PET-OMat-S (machine-learned potential) predicts that MnFeB8 (space group C2/m) has a B_0 of 265 GPa. DFT (PBE) gives spinel MgCo2O4 (started as I41/amd) a theoretical E_gap of 0.90 eV. As measured, LaS (Fm-3m) at ambient pressure has a volume of 24.24 Å³/atom (diffraction). rSCAN gives rock-salt LaS (at 0.5 GPa) a volume of 25.3 Å³ per atom. DFT (PBEsol) predicts that WMoSeTe2S (space group P3m1) (remark: doubtful) has an effective mass of electrons of 0.53 m_e.